Calculated properties

Q: What does PBE+U give for orthorhombic BGdGeRu₂ [Cmcm, orthorhombic]?
A: The total magnetic moment per atom is 1.47 μB per atom.

Task: estimate the B3LYP result for tetragonal CdHg₄S₅ [I-4m2, tetragonal].
Answer: calculated Eg^dir 0.882 eV

Q: What does DFT (LDA) give for hexagonal MoTe₄W [P-6m2, hexagonal]?
A: The electron band mass is 0.47 m_0.

Q: What does DFT (r2SCAN) give for rhombohedral CHfN₃Zr₃ [R3m, rhombohedral] (+1% uniaxial strain along [1-100])?
A: The volume is 12.3 Å3/atom.

Q: What does GLLB-SC give for triclinic As₃O₁₄PSi₂ [P1, triclinic] (+2% biaxial strain in the (001) plane)?
A: The electron band mass is 0.54 m_0.

Task: estimate the SevenNet-l3i5+D3(BJ) (machine-learned potential) result for tetragonal Br₃Li₆N [I4/m, tetragonal] (started as Cm).
Answer: ΔE relative to I4/m 0.000 meV/atom

Experimentally, unstrained PbSe (Fm-3m) has a zone-centre TO phonon of 44 cm⁻¹ (300 K).
Q: What does PBE+rVV10L give for clausthalite (PbSe) (+2% biaxial strain in the (001) plane, other dimensions held) (remark: without LO-TO splitting)?
A: The highest Γ-point phonon frequency is 46 1/cm.

Q: What does DFT (PBEsol) give for monoclinic CdNi₃O₄ [C2/m, monoclinic]?
A: The a-axis length is 8.563 Å, the unit cell dimension b is 6.082 Å, the c is 3.025 Å, the theoretical density is 7.431 g/cm^3, the mean nearest-neighbour distance is 2.078 Å and the conventional unit cell angle β is 90.23 °.

Q: What does DFT (LDA) give for tetragonal GeN₈Si₅ [I-4, tetragonal] (+1.6% biaxial strain in the (001) plane, other dimensions held)?
A: The electron band mass is 0.65 m_0.

Task: estimate the SevenNet-l3i5 (machine-learned potential) result for Pb2SnTi3O9 [P4/mmm].
Answer: lowest optical-branch frequency at the BZ center (negative for an imaginary mode) -195.1 1/cm

Task: estimate the DFT (PBE) result for TiCo2Hg [Fm-3m].
Answer: Poisson's ratio (Hill) 0.370, polycrystalline longitudinal sound velocity 4.644 km/s, S-wave velocity of the polycrystalline material 2.107 km/s and elastic-constant Debye temperature TD 294.0 K

Experiment gives Sn3Th (Pm-3m) a volume of 26.31 Å³/atom (diffraction).
Q: What does PET-MAD-S 1.6 (machine-learned potential) give for AuCu3-type Sn₃Th?
A: The volume is 26.1 Å3/atom.